6R-PbI2 (R-3m) / r2SCAN+rVV10 / lattice parameter a 4.568 Å / c-axis lattice parameter 21.32 Å / D$_{calc}$ 5.960 g/cm³ / average distance from each atom to its closest neighbor 3.240 Å [observed: a = 4.557, c = 20.937 Å (diffraction); PbI2 (P-3m1): density = 6.2 g/cm³ (300 K)]
CSi (#65) / r2SCAN+D3(BJ) / lattice parameter a 3.790 Å / b 9.627 Å / c-axis lattice parameter 3.141 Å / D$_{calc}$ 2.324 g/cm³ / average distance from each atom to its closest neighbor 1.620 Å / shortest bond length from C to its first coordination sphere 1.369 Å [observed: CSi (phase not stated): density = 3.18 g/cm³ (fibre)]
F$_6$PbSr (#148) / r²SCAN (remark: doubtful: two programs disagree under PBEsol) / lattice parameter a 6.021 Å / c-axis lattice parameter 15.64 Å
B$_4$TaV (#71) / r²SCAN / lattice parameter a 3.043 Å / b 5.267 Å / c-axis lattice parameter 6.380 Å / D$_{calc}$ 8.938 g/cm³ / average distance from each atom to its closest neighbor 1.955 Å
AlCNSi (#156), +1.2% (0001) biaxial strain / r²SCAN / lattice parameter a 3.128 Å / c-axis lattice parameter 5.001 Å / D$_{calc}$ 3.178 g/cm³ / average distance from each atom to its closest neighbor 1.855 Å / shortest bond length from C to its first coordination sphere 1.888 Å / longest C bond length in the first coordination shell 2.008 Å
Ba$_2$FeLi (#160) / PBEsol / lattice parameter a 4.512 Å / c-axis lattice parameter 24.27 Å / D$_{calc}$ 3.929 g/cm³ / average distance from each atom to its closest neighbor 2.986 Å
O$_5$Ta$_2$ (#12), -1% (100) biaxial strain / r²SCAN / lattice parameter a 8.465 Å / b 6.697 Å / c-axis lattice parameter 5.547 Å / D$_{calc}$ 6.073 g/cm³ / average distance from each atom to its closest neighbor 1.864 Å / shortest bond length from Ta to its first coordination sphere 1.840 Å [observed: unstrained O5Ta2 (phase not stated): density = 8.2 g/cm³ (printed as specific gravity)]
AlInMgO$_4$ (#160) / r²SCAN / lattice parameter a 3.280 Å / c-axis lattice parameter 25.11 Å / D$_{calc}$ 4.900 g/cm³ / average distance from each atom to its closest neighbor 1.939 Å / shortest bond length from Al to its first coordination sphere 1.851 Å / longest Al bond length in the first coordination shell 1.894 Å
Cd$_4$MgS$_2$Te$_3$ (#160) / r²SCAN / lattice parameter a 4.428 Å / c-axis lattice parameter 54.22 Å / D$_{calc}$ 4.983 g/cm³ / average distance from each atom to its closest neighbor 2.636 Å
CY$_3$ (#71) / PBEsol / lattice parameter a 3.547 Å / b 4.963 Å / c-axis lattice parameter 11.20 Å / D$_{calc}$ 4.695 g/cm³ / average distance from each atom to its closest neighbor 2.452 Å
SrMg2P2 (P-3m1) / r²SCAN / lattice parameter a 4.298 Å / c-axis lattice parameter 7.257 Å / D$_{calc}$ 2.835 g/cm³ / average distance from each atom to its closest neighbor 2.706 Å
Ga$_2$NP (#160) / r²SCAN / lattice parameter a 3.524 Å / c-axis lattice parameter 34.77 Å / D$_{calc}$ 4.914 g/cm³ / average distance from each atom to its closest neighbor 2.081 Å
RhGeO4 (Cmmm), +1% uniaxial strain along [010] / r²SCAN / lattice parameter a 6.318 Å / b 6.388 Å / c-axis lattice parameter 2.973 Å / D$_{calc}$ 6.630 g/cm³ / average distance from each atom to its closest neighbor 1.905 Å / shortest bond length from Rh to its first coordination sphere 1.958 Å
AgHgPSe$_4$ (#7) / r²SCAN / lattice parameter a 6.578 Å / b 6.749 Å / c-axis lattice parameter 10.28 Å / D$_{calc}$ 6.102 g/cm³ / average distance from each atom to its closest neighbor 2.352 Å / angle β between the conventional lattice vectors a and c 128.6 deg
ordered Hf$_2$Se$_{0.5}$S$_{0.5}$ (#38) / r²SCAN / lattice parameter a 11.99 Å / b 3.407 Å / c-axis lattice parameter 5.910 Å / D$_{calc}$ 11.35 g/cm³ / average distance from each atom to its closest neighbor 2.691 Å / mean bond length at the Se site for 6-fold coordination 2.742 Å
AlCOSc (#166) / r²SCAN / lattice parameter a 3.269 Å / c-axis lattice parameter 30.08 Å / D$_{calc}$ 3.576 g/cm³ / average distance from each atom to its closest neighbor 1.989 Å [observed: a = 3.26, c = 30.116 Å (293 K, X-ray diffraction)]
O$_3$Te (#167), -2% (0001) biaxial strain / r²SCAN / lattice parameter a 4.837 Å / c-axis lattice parameter 13.22 Å / D$_{calc}$ 6.529 g/cm³ / average distance from each atom to its closest neighbor 1.911 Å / shortest bond length from Te to its first coordination sphere 1.911 Å / longest Te bond length in the first coordination shell 1.911 Å [observed: unstrained O3Te (R-3c): a = 4.9, c = 13.02 Å (powder X-ray diffraction), density = 5.07 g/cm³]
GeRu$_5$ (#10), uniaxially strained by +2% along [010] / r²SCAN / lattice parameter a 3.750 Å / b 3.859 Å / c-axis lattice parameter 6.040 Å / D$_{calc}$ 11.55 g/cm³ / average distance from each atom to its closest neighbor 2.612 Å / shortest bond length from Ge to its first coordination sphere 2.691 Å
BCo$_2$GeLa (#107) / r²SCAN / lattice parameter a 3.725 Å / c-axis lattice parameter 11.00 Å / D$_{calc}$ 7.400 g/cm³ / average distance from each atom to its closest neighbor 2.272 Å / mean bond length at the Ge site for 4-fold coordination 2.303 Å
CuAgZnGeS4 (I-4) / HSE06 / lattice parameter a 5.373 Å / c-axis lattice parameter 11.25 Å / D$_{calc}$ 4.477 g/cm³ / average distance from each atom to its closest neighbor 2.305 Å / shortest bond length from Ag to its first coordination sphere 2.518 Å / longest Ag bond length in the first coordination shell 2.518 Å
CLaMo$_2$Si$_2$ (#123), uniaxially strained by +2.4% along [110] / r²SCAN / lattice parameter a 4.267 Å / c-axis lattice parameter 5.460 Å / D$_{calc}$ 6.667 g/cm³ / average distance from each atom to its closest neighbor 2.346 Å / shortest bond length from La to its first coordination sphere 2.730 Å / longest La bond length in the first coordination shell 2.730 Å
Al$_3$As$_2$GaP$_2$ (#38), external pressure of 6 GPa / r²SCAN / lattice parameter a 3.857 Å / b 7.712 Å / c-axis lattice parameter 10.90 Å / D$_{calc}$ 3.712 g/cm³ / average distance from each atom to its closest neighbor 2.347 Å / shortest bond length from Ga to its first coordination sphere 2.338 Å
ordered ScP$_{0.5}$As$_{0.5}$ (#166) / r²SCAN / lattice parameter a 3.818 Å / c-axis lattice parameter 18.74 Å / D$_{calc}$ 4.124 g/cm³ / average distance from each atom to its closest neighbor 2.688 Å
Rh5Sn3 (Cmmm) / r²SCAN / lattice parameter a 7.337 Å / b 8.411 Å / c-axis lattice parameter 4.141 Å / D$_{calc}$ 11.31 g/cm³ / average distance from each atom to its closest neighbor 2.693 Å
GaAlN2 (P4/nmm), at 5 GPa / r²SCAN / lattice parameter a 2.903 Å / c-axis lattice parameter 8.234 Å / D$_{calc}$ 5.967 g/cm³ / average distance from each atom to its closest neighbor 2.014 Å / shortest bond length from Al to its first coordination sphere 1.983 Å / longest Al bond length in the first coordination shell 2.053 Å
Hg2MnZnS2Se2 (P1) / r²SCAN / lattice parameter a 4.109 Å / b 7.139 Å / c-axis lattice parameter 7.859 Å / D$_{calc}$ 6.239 g/cm³ / average distance from each atom to its closest neighbor 2.464 Å / shortest bond length from Zn to its first coordination sphere 2.369 Å
As$_2$BiCsZn$_4$ (#123), uniaxially strained by -2% along [001] / r²SCAN / lattice parameter a 4.284 Å / c-axis lattice parameter 10.93 Å / D$_{calc}$ 6.233 g/cm³ / average distance from each atom to its closest neighbor 2.717 Å / shortest bond length from As to its first coordination sphere 2.518 Å / longest As bond length in the first coordination shell 2.518 Å
ordered W$_{0.5}$Mo$_{0.5}$Se$_2$ (#8), external pressure of 2 GPa / HSE06+D3 / lattice parameter a 12.79 Å / b 3.249 Å / c-axis lattice parameter 5.628 Å / D$_{calc}$ 8.548 g/cm³ / average distance from each atom to its closest neighbor 2.502 Å / shortest bond length from W to its first coordination sphere 2.499 Å
Nb$_2$PdS$_6$ (#12) / r2SCAN+rVV10 / lattice parameter a 11.88 Å / b 3.280 Å / c-axis lattice parameter 9.975 Å / D$_{calc}$ 4.598 g/cm³ / average distance from each atom to its closest neighbor 2.402 Å / angle β between the conventional lattice vectors a and c 115.8 deg
Ga$_2$In$_3$P$_2$Sb$_3$ (#5), -0.8% (010) biaxial strain / r²SCAN / lattice parameter a 13.54 Å / b 6.179 Å / c-axis lattice parameter 9.531 Å / D$_{calc}$ 5.339 g/cm³ / average distance from each atom to its closest neighbor 2.509 Å / shortest bond length from Sb to its first coordination sphere 2.638 Å
tungstenite (S$_2$W) (#194), uniaxially strained by +3% along [11-20] / r2SCAN+D3(BJ) / lattice parameter a 3.176 Å / c-axis lattice parameter 12.34 Å / D$_{calc}$ 7.502 g/cm³ / average distance from each atom to its closest neighbor 2.396 Å / shortest bond length from S to its first coordination sphere 2.396 Å / longest S bond length in the first coordination shell 2.422 Å [observed: unstrained S2W (hexagonal, P63/mmc): density = 7.5 g/cm³ (298 K); unstrained S2W (tungstenite, P63/mmc): a = 3.154, c = 12.362 Å]
La$_3$MnN (#123) / PBEsol / lattice parameter a 3.755 Å / c-axis lattice parameter 8.038 Å / D$_{calc}$ 7.114 g/cm³ / average distance from each atom to its closest neighbor 2.600 Å / mean bond length at the Mn site for 8-fold coordination 3.103 Å